Computed values

Hg4Se3S (space group P-43m), in the unit cell of Cd4Se3S; DFT-PBEsol; mean nearest-neighbor separation 2.569 Å; ⟨d_NN⟩ (Hg site, 4-fold coordination) 2.602 Å
ZnS (space group P6_3mc), -0.8% equibiaxial strain in (0001); Stillinger-Weber (force field); E(ε) − E(0) 0.809 meV/atom; ⟨σ_∥⟩ (tension positive) -0.894 GPa
ScInBN3 (space group Cm); PET-OMAD-S+D3(BJ) (machine-learned potential); enthalpy of formation -0.7 eV/atom
SnZrS4 (space group P2/m), at p = 0.5 GPa; PBE+D3(BJ); volume 22 Å³/atom
CsCl-type MgPd (space group Pm-3m), +3% uniaxial strain along [001]; AM05; volume 16 Å³/atom [experiment: unstrained MgPd (Pm-3m): volume = 15.19 Å³/atom (diffraction)]
WZrSiN (space group R3m); WC; volume 14 Å³/atom
GaIn3TeSe3 (space group Pm); PET-MAD-S 1.6+D3(BJ) (machine-learned potential); bulk elastic modulus 28 GPa
PbSiGe2 (space group R3m); LAK (remark: doubtful: it includes the strain energy of another functional's geometry); enthalpy of formation 0.3 eV/atom
Cu (space group I4/mmm); DFT (LDA); volume 11 Å³/atom [experiment: Cu (Fm-3m): volume = 11.81 Å³/atom (diffraction)]
AlSc2Y2N5 (space group R3m); DFT-PBE (remark: doubtful: it includes the strain energy of another functional's geometry); enthalpy of formation -1.6 eV/atom
FeS (space group P4/nmm), +1.6% biaxial strain in the (001) plane, other dimensions held; PBE+D3(BJ); lowest optical phonon frequency at Γ (imaginary shown as negative) 249.0 1/cm
HfZrTi2W8 (space group P3m1), +2.4% biaxial strain in the (0001) plane, other dimensions held; DFT-PBEsol; density of electronic states g(E) within roughly 0.4 eV on either side of the Fermi level 0.608 states/eV per atom
Ti4NbN5 (space group I4/m), +1.5% biaxial strain in the (001) plane; PET-OMat-S (machine-learned potential); E(ε) − E(0) 7.898 meV/atom; ⟨σ_∥⟩ (tension positive) 8.202 GPa
AlInCd3O6 (space group R3m); DFT-PBEsol; crystal density 6.333 g/cm³; mean nearest-neighbor separation 2.068 Å; a 3.412 Å; c 44.88 Å; ⟨d_NN⟩ (Cd site, 4-fold coordination) 2.164 Å
SnNiCl6 (space group R3); rev-vdW-DF2; volume 24 Å³/atom
chalcopyrite GaCuSe2 (space group I-42d), under biaxial strain of +3% in the (001) plane, other dimensions fixed; PET-OMAD-S+D3(BJ) (machine-learned potential); lowest optical phonon frequency at Γ (imaginary shown as negative) 62.06 1/cm
B1 LiCl; DFT-r2SCAN (remark: without LO-TO splitting); top zone-centre optical mode 193 1/cm [experiment: LiCl (Fm-3m): highest zone-centre phonon = 201 cm⁻¹ (film, far-infrared transmission)]
tetragonal BiOI (space group P4/nmm), -0.8% equibiaxial strain in (001); PBE+D3(BJ); volume 24 Å³/atom [experiment: unstrained BiOI (P4/nmm): volume = 24.34 Å³/atom (295 K, diffraction)]
TaNbO5 (space group Pmn21), +2.4% biaxial strain in the (001) plane; HSE06@PBE; calculated bandgap 4.2 eV
BiCsF4 (space group R-3m), at p = 3 GPa; DFT (LDA); effective mass of electrons 1.24 m_0
ReTaS4 (space group P-6m2); revPBE; density of electronic states g(E) within roughly 0.2 eV on either side of the Fermi level 0.723 states/eV per atom
InB2N3 (space group C2/m); DFT (LDA); volume 10 Å³/atom
m-HfO2, +0.5% equibiaxial strain in (010); DFT (LDA); effective mass of electrons 1.37 m_0
NbLi2PO6 (space group R3); DFT-PBE (remark: doubtful); harmonic average of the effective mass of holes over crystal directions 3.008 m_0
RbCs2Ge3I9 (space group P-3m1); DFT-PBEsol; calculated bandgap 0.6 eV
AlLaP2 (space group P3m1); WC; calculated bandgap 0.4 eV
Ga3As2Sb (space group P3m1); DFT-PBEsol; mean nearest-neighbor separation 2.491 Å; a 4.126 Å; c 10.12 Å; ⟨d_NN⟩ (Ga site, 4-fold coordination) 2.529 Å
NbTaS8 (space group P422); DFT-PBE; C33 175.3 GPa; C44 40.97 GPa
AsNbSe4 (space group Cmmm); PET-MAD-S 1.6 (machine-learned potential); enthalpy of formation -0.3 eV/atom
SnPb4S4Te (space group R3m), uniaxial strain ε = +1.5% along [010]; DFT (LDA); E(ε) − E(0) 1.202 meV/atom; longitudinal stress in uniaxial tension (+) or compression (−) 0.957 GPa
SnPbSe2 (space group R-3m); HSE06@PBE (remark: doubtful: the step to a band edge, which was taken from another method's bands, may not hold here); calculated bandgap 0.0 eV
hcp Pd (space group P63/mmc), -2% biaxial strain in the (10-10) plane; DFT-PBEsol; c 4.468 Å; crystal density 12.26 g/cm³; mean nearest-neighbor separation 2.665 Å; d_min(Pd–first shell) 2.665 Å; longest Pd bond length in the first coordination shell 2.763 Å; (10-10) out-of-plane strain 2.763 % [experiment: unstrained Pd (Fm-3m): density = 12.02 g/cm³ (at STP)]